Simulation summary

Q: What does DFT (PBEsol) give for Li6SiTe (Pmmm)?
A: The ρ is 1.665 g cm⁻³, the average nearest-neighbor distance is 2.509 angstrom, the lattice parameter a is 4.677 angstrom, the unit-cell edge length b is 5.156 angstrom, the lattice parameter c is 8.159 angstrom and the average distance from the Li site to the atoms in its nearest-neighbour shell is 2.693 angstrom.

Q: What does DFT (PBE) give for InGaAs2 (P1)?
A: The ρ is 5.222 g cm⁻³, the average nearest-neighbor distance is 2.537 angstrom, the lattice parameter a is 5.972 angstrom, the unit-cell edge length b is 7.309 angstrom and the lattice parameter c is 8.438 angstrom.

Q: What does DFT (PBE) give for PdNiSi (F-43m)?
A: The ρ is 7.312 g cm⁻³, the average nearest-neighbor distance is 2.424 angstrom, the lattice parameter a is 5.599 angstrom and the mean distance between the palladium site and the 4 closest atoms is 2.424 angstrom.

Task: estimate the r2SCAN meta-GGA result for TaRu3 (Pm-3m) (ε_[110] = +1.5%, uniaxial).
Answer: ρ 13.71 g cm⁻³ and distance from Ru to its farthest first-shell neighbor 2.783 angstrom

Task: estimate the DFT (PBE) result for 4H-zinc sulphide (P63mc) (initial symmetry P63mc, configuration 2).
Answer: ρ 4.018 g cm⁻³, average nearest-neighbor distance 2.355 angstrom, lattice parameter a 3.845 angstrom, lattice parameter c 12.58 angstrom and smallest separation between any zinc atom and another atom 2.355 angstrom
In the lab, it shows a = 3.814, c = 12.46 Å (4H). In the lab, ZnS (wurtzite, P63mc) shows a density of 4.1 g/cm³ (300 K).

Task: estimate the DFT (PBE) result for CuScS2 (I-42d).
Answer: ρ 3.374 g cm⁻³, average nearest-neighbor distance 2.370 angstrom, lattice parameter a 5.460 angstrom, lattice parameter c 11.40 angstrom and mean distance between the scandium site and the 4 closest atoms 2.462 angstrom

Task: estimate the r2SCAN meta-GGA result for WTiCN (P2/m).
Answer: ρ 10.72 g cm⁻³, average nearest-neighbor distance 2.119 angstrom, lattice parameter a 5.095 angstrom, unit-cell edge length b 2.935 angstrom, lattice parameter c 5.338 angstrom and lattice angle β of the conventional cell 90.84 °

Task: estimate the r2SCAN meta-GGA result for hafnium silicate (HfSiO4) (R-3m).
Answer: ρ 8.113 g cm⁻³, average nearest-neighbor distance 1.942 angstrom, lattice parameter a 3.531 angstrom, lattice parameter c 15.39 angstrom and mean distance between the silicon site and the 8 closest atoms 2.016 angstrom
In the lab, HfSiO4 (hafnon, I41/amd) shows a density of 6.976 g/cm³ (X-ray).

Q: What does rev-vdW-DF2 give for W2Se3Te (P3m1) (P3m1 chemical order, 15% hetero-pairs)?
A: The ρ is 9.324 g cm⁻³, the average nearest-neighbor distance is 2.581 angstrom, the lattice parameter a is 3.359 angstrom and the lattice parameter c is 26.69 angstrom.

Q: What does rev-vdW-DF2 give for Sn2SiC (P-6m2)?
A: The ρ is 4.551 g cm⁻³, the average nearest-neighbor distance is 2.345 angstrom, the lattice parameter a is 4.062 angstrom, the lattice parameter c is 7.086 angstrom and the mean distance between the tin site and the 3 closest atoms is 2.345 angstrom.

Q: What does DFT (PBEsol) give for BaCuF2Cl2 (R-3m)?
A: The ρ is 3.778 g cm⁻³, the average nearest-neighbor distance is 2.311 angstrom, the lattice parameter a is 5.168 angstrom, the lattice parameter c is 17.66 angstrom and the mean distance between the copper site and the 2 closest atoms is 2.113 angstrom.

Task: estimate the PBE+D3(BJ) result for copper gallium oxide (CuGaO2) (Pna21).
Answer: ρ 5.743 g cm⁻³, average nearest-neighbor distance 1.896 angstrom, lattice parameter a 5.364 angstrom, unit-cell edge length b 6.514 angstrom, lattice parameter c 5.471 angstrom and smallest separation between any copper atom and another atom 1.971 angstrom
In the lab, it shows a = 5.46, b = 6.61, c = 5.274 Å (293 K, diffraction, on the paper's own axes). In the lab, CuGaO2 (R-3m) shows a density of 6.034 g/cm³ (X-ray).

Q: What does DFT (PBEsol) give for PtNiCu2 (R-3m)?
A: The ρ is 12.86 g cm⁻³, the average nearest-neighbor distance is 2.504 angstrom, the lattice parameter a is 2.621 angstrom, the lattice parameter c is 24.79 angstrom and the mean distance between the platinum site and the 12 closest atoms is 2.640 angstrom.

Q: What does r2SCAN meta-GGA give for SnSSe (Pc)?
A: The ρ is 4.125 g cm⁻³, the average nearest-neighbor distance is 2.456 angstrom, the lattice parameter a is 6.629 angstrom, the unit-cell edge length b is 8.523 angstrom, the lattice parameter c is 6.648 angstrom and the lattice angle β of the conventional cell is 99.97 °.

Q: What does DFT-LDA give for ScNbCo2Sn2 (R3m)?
A: The ρ is 7.841 g cm⁻³, the average nearest-neighbor distance is 2.534 angstrom, the lattice parameter a is 4.151 angstrom, the lattice parameter c is 21.00 angstrom and the average distance from the Sn site to the atoms in its nearest-neighbour shell is 2.726 angstrom.

Q: What does DFT (PBE) give for Mg5S4Se (R3m)?
A: The ρ is 2.290 g cm⁻³, the average nearest-neighbor distance is 2.476 angstrom, the lattice parameter a is 4.069 angstrom, the lattice parameter c is 49.89 angstrom and the mean distance between the magnesium site and the 4 closest atoms is 2.493 angstrom.

Q: What does DFT (PBEsol) give for In3P2N (Cmc21)?
A: The ρ is 5.412 g cm⁻³, the average nearest-neighbor distance is 2.296 angstrom, the lattice parameter a is 11.85 angstrom, the unit-cell edge length b is 6.789 angstrom, the lattice parameter c is 6.412 angstrom and the average distance from the In site to the atoms in its nearest-neighbour shell is 2.177 angstrom.

Task: estimate the DFT (PBE) result for InAlO3 (R32).
Answer: ρ 5.785 g cm⁻³, average nearest-neighbor distance 1.990 angstrom, lattice parameter a 5.238 angstrom, lattice parameter c 13.76 angstrom and mean distance between the aluminum site and the 6 closest atoms 1.971 angstrom

Q: What does DFT-LDA give for Sr2ScNbO6 (Amm2)?
A: The ρ is 5.272 g cm⁻³, the average nearest-neighbor distance is 2.083 angstrom, the lattice parameter a is 8.001 angstrom, the unit-cell edge length b is 5.664 angstrom, the lattice parameter c is 5.687 angstrom and the mean distance between the scandium site and the 6 closest atoms is 2.037 angstrom.

Q: What does DFT (PBE) give for SnCdO2 (Cm) (Cm chemical order, 33% hetero-pairs)?
A: The ρ is 5.576 g cm⁻³, the average nearest-neighbor distance is 2.138 angstrom, the lattice parameter a is 14.92 angstrom, the unit-cell edge length b is 5.687 angstrom, the lattice parameter c is 5.625 angstrom and the lattice angle β of the conventional cell is 99.96 °.

Q: What does DFT (PBEsol) give for CuAgCl2 (P-4m2)?
A: The ρ is 4.661 g cm⁻³, the average nearest-neighbor distance is 2.358 angstrom, the lattice parameter a is 3.800 angstrom, the lattice parameter c is 5.978 angstrom and the mean distance between the chlorine site and the 4 closest atoms is 2.423 angstrom.

Q: What does DFT (PBE) give for NaNdO2 (I41/amd) (remark: not the ground state; doubtful: the run may have ended in a false, metastable or unconverged electronic or spin state)?
A: The ρ is 5.333 g cm⁻³, the average nearest-neighbor distance is 2.380 angstrom, the lattice parameter a is 4.771 angstrom, the lattice parameter c is 10.90 angstrom and the mean distance between the neodymium site and the 6 closest atoms is 2.398 angstrom.
Experimentally, it has a = 4.741, c = 10.862 Å (tetragonal α-LiFeO2 structure).

Q: What does DFT (PBEsol) give for InBiS2 (P-6m2)?
A: The ρ is 5.777 g cm⁻³, the average nearest-neighbor distance is 2.705 angstrom, the lattice parameter a is 3.825 angstrom, the lattice parameter c is 8.798 angstrom and the mean distance between the bismuth site and the 6 closest atoms is 2.803 angstrom.

Task: estimate the DFT (PBEsol) result for cadmium sulphate (CdSO4) (Cmcm).
Answer: ρ 4.375 g cm⁻³, average nearest-neighbor distance 1.610 angstrom, lattice parameter a 5.339 angstrom, unit-cell edge length b 8.273 angstrom, lattice parameter c 7.166 angstrom and mean distance between the cadmium site and the 6 closest atoms 2.295 angstrom
Measurements on CdSO4 (Pmn21) find a density of 4.691 g/cm³ (293 K).

Task: estimate the PBE+D3(BJ) result for NbSeTe (P-6m2).
Answer: ρ 7.160 g cm⁻³, average nearest-neighbor distance 2.694 angstrom, lattice parameter a 3.494 angstrom, lattice parameter c 13.13 angstrom and mean distance between the niobium site and the 6 closest atoms 2.694 angstrom

Q: What does DFT (PBE) give for nickel(II) oxide (NiO) (P42/mnm)?
A: The ρ is 5.201 g cm⁻³, the average nearest-neighbor distance is 1.919 angstrom, the lattice parameter a is 5.551 angstrom, the lattice parameter c is 3.096 angstrom and the mean distance between the nickel site and the 4 closest atoms is 1.946 angstrom.
When NiO (cubic, Fm-3m) is measured, the density is 6.67 g/cm³ (298 K).

Q: What does r2SCAN meta-GGA give for Cs2AuLuI6 (P4/mmm)?
A: The ρ is 5.183 g cm⁻³, the average nearest-neighbor distance is 3.141 angstrom, the lattice parameter a is 5.880 angstrom, the lattice parameter c is 12.97 angstrom and the mean distance between the lutetium site and the 6 closest atoms is 2.938 angstrom.

Q: What does DFT (PBE) give for AgNaHI (P4mm)?
A: The ρ is 4.423 g cm⁻³, the average nearest-neighbor distance is 2.496 angstrom, the lattice parameter a is 4.077 angstrom and the mean distance between the silver site and the 4 closest atoms is 2.880 angstrom.

Q: What does DFT (PBE) give for SnPbTeSe (P1)?
A: The ρ is 6.805 g cm⁻³, the average nearest-neighbor distance is 2.963 angstrom, the lattice parameter a is 6.410 angstrom, the unit-cell edge length b is 6.413 angstrom, the lattice parameter c is 7.735 angstrom and the average distance from the Pb site to the atoms in its nearest-neighbour shell is 3.024 angstrom.

Q: What does DFT (PBEsol) give for LaTiAl2O6 (P4/nbm)?
A: The ρ is 5.563 g cm⁻³, the average nearest-neighbor distance is 1.945 angstrom, the lattice parameter a is 5.198 angstrom, the lattice parameter c is 7.441 angstrom and the mean distance between the titanium site and the 12 closest atoms is 2.563 angstrom.

Q: What does DFT (PBEsol) give for Mg4GeSnO8 (P2/m)?
A: The ρ is 4.729 g cm⁻³, the average nearest-neighbor distance is 1.983 angstrom, the lattice parameter a is 5.125 angstrom, the unit-cell edge length b is 2.995 angstrom, the lattice parameter c is 9.530 angstrom and the lattice angle β of the conventional cell is 91.09 °.

Q: What does DFT (PBE) give for Li2Cu2WS4 (I-42m)?
A: The ρ is 4.561 g cm⁻³, the average nearest-neighbor distance is 2.347 angstrom, the lattice parameter a is 5.758 angstrom, the lattice parameter c is 9.950 angstrom and the mean distance between the tungsten site and the 4 closest atoms is 2.307 angstrom.